Simulation summary

| crystal | space group | case | method | calculated electronic band gap [eV] | measured |
|---|---|---|---|---|---|
| SrCaAsI | Pmm2 | -0.5% biaxial strain in the (001) plane | HSE03 | 1.16 | - |
| B2 PdCu | - | at 6 GPa | GGA-PBEsol | 0.00 | PdCu (Pm-3m) at ambient pressure: band gap 0 eV (metallic, no gap) |